Calculated properties

Formula  Theory  G-modulus [GPa]  Modulus of elasticity in tension [GPa]  Lateral contraction ratio ν  Crystallographic density Dx [g/cm³]  K [GPa]  Universal anisotropy index A^U  experiment
MoAlB MAB phase  r2SCAN  154  377  0.22  6.41  225  0.32  shear modulus = 151.2 GPa (layered orthorhombic MoAlB, ceramic, 300 K, resonant ultrasound spectroscopy), Young's modulus = 372.9 GPa (layered orthorhombic MoAlB, ceramic, 300 K, resonant ultrasound spectroscopy), density = 6.373 g/cm³, bulk modulus = 232.9 GPa (layered orthorhombic MoAlB, ceramic, 300 K, resonant ultrasound spectroscopy)